First-principles data

With PBEsol, we obtain for Zr4AlSn in I422, No. 97 a DOS within ~0.2 eV of EF of 0.760 states/eV per atom, a GH of 63.57 GPa, a Young's modulus (Voigt–Reuss–Hill average) of 159.9 GPa, an elastic constant C11 of 159.2 GPa, an elastic constant C12 of 83.23 GPa and an elastic constant C13 of 74.75 GPa.
Calculations on FeB-type HfSi in Pnma with PET-OMAD-S (machine-learned potential) yield a frequency of the lowest Γ-point optical mode (negative values denote imaginary frequencies) of 108.8 1/cm.
With r²SCAN, we obtain for AgInGa4TeS3Se4 in Cm, No. 8 an atomic volume of 25.4 Å³ per atom.
With PBEsol+DMFT, we obtain for Ti2CS in R3m a long-time d-shell moment in the paramagnet (maximum over sites) of 0.050 Bohr magnetons, a largest instantaneous d-electron local moment of 1.550 Bohr magnetons and a quasiparticle mass enhancement 1/Z of 1.113.
With PET-MAD-S 1.6 (machine-learned potential), we obtain for BaMg2Cu2 in I4/mmm an atomic volume of 23.5 Å³ per atom.
Calculations on Ti2Co3NiAl6 in I4mm (at 3 GPa) with PET-OMAD-S (machine-learned potential) (remark: without LO-TO splitting) yield an ω_max(Γ) of 393 1/cm.
With r²SCAN, we obtain for ordered Zr0.25Ti0.75TaSi in Amm2, No. 38 an average distance between Ti and its 5 nearest neighbours of 2.711 Å.
With PET-OMAD-S (machine-learned potential), we obtain for Ge2SnTe3S in Cm, No. 8 a bulk elastic modulus of 33 GPa.
With rVV10+U, we obtain for cubic perovskite CaFeO3 in Pm-3m, No. 221 a frequency of the lowest Γ-point optical mode (negative values denote imaginary frequencies) of 68.78 1/cm.
Calculations on PdAu2In in F-43m, No. 216 with HSE06 yield a frequency of the lowest Γ-point optical mode (negative values denote imaginary frequencies) of 94.11 1/cm.
Calculations on RhNiSb in P4/nmm, No. 129 with vdW-DF2 yield an atomic volume of 17.3 Å³ per atom.
Calculations on HfCoNiSi3 in R3m, No. 160 (at 8 gigapascals) with LDA yield a DOS within ~0.2 eV of EF of 0.348 states/eV per atom.
Calculations on ScTaB2 in Amm2, No. 38 with SevenNet-l3i5 (machine-learned potential) yield a bulk elastic modulus of 175 GPa.
With BEEF-vdW, we obtain for RuCu3 in Cmmm, No. 65 (remark: without LO-TO splitting) an ω_max(Γ) of 250 1/cm.
Calculations on SrCu2O2 in I4_1/amd, No. 141 with rigid-ion Morse (force field) (remark: doubtful: it relaxed to a cell whose proportions differ from the given one's by over 8%) yield an atomic volume of 13.7 Å³ per atom.
With r²SCAN, we obtain for Mn2AlSi in P4/mmm, No. 123 a DOS within ~0.2 eV of EF of 0.711 states/eV per atom, an average Fermi velocity of 2.994 10⁵ m/s, a degree of spin polarisation around EF of -81.88 % and an elastic constant C44 of 67.70 GPa.
Calculations on ScPS2Se2 in C2, No. 5 with LDA (remark: without LO-TO splitting) yield an ω_max(Γ) of 561 1/cm.
With PET-OMat-S+D3(BJ) (machine-learned potential), we obtain for NaSnAs in P6_3mc, No. 186 a GH of 17.96 GPa, a Young's modulus (Voigt–Reuss–Hill average) of 44.40 GPa, an elastic constant C11 of 66.24 GPa, an elastic constant C12 of 16.03 GPa, an elastic constant C13 of 16.13 GPa and an elastic constant C33 of 34.77 GPa.
Calculations on HfV2SiC4 in P3m1, No. 156 with HSE06 yield a bulk elastic modulus of 198 GPa.
With r²SCAN, we obtain for CsLi2CeCl6 in R-3 a maximum site-projected spin moment of 0.994 Bohr magnetons.
Calculations on CaAgSb in P63mc with PET-OMAD-S (machine-learned potential) yield a GH of 32.15 GPa, a Young's modulus (Voigt–Reuss–Hill average) of 81.00 GPa, an elastic constant C11 of 109.9 GPa, an elastic constant C12 of 56.48 GPa, an elastic constant C13 of 25.86 GPa and an elastic constant C33 of 83.24 GPa.
Calculations on rutile-type OsO2 with r2SCAN+SOC yield an atomic volume of 10.7 Å³ per atom. Experimentally, it has a volume of 10.75 Å³/atom (diffraction).
Calculations on In4AuSb5 in Imm2, No. 44 (using the In4GaSb5 cell parameters) with SCAN+rVV10 yield a DOS within ~0.2 eV of EF of 0.464 states/eV per atom.
Calculations on ilmenite NiTiO3 (-1.5% axial strain along [0001] at fixed cross-section) with r2SCAN+rVV10 (remark: not the ground state) yield a maximum site-projected spin moment of 1.646 Bohr magnetons, a total energy per atom referenced to zero strain of 2.085 meV per atom and a σ_uniaxial (tensile > 0) of -4.516 GPa. As measured, unstrained NiTiO3 (R-3) has an ordered moment of 2.3 μB (for Ni, neutron diffraction).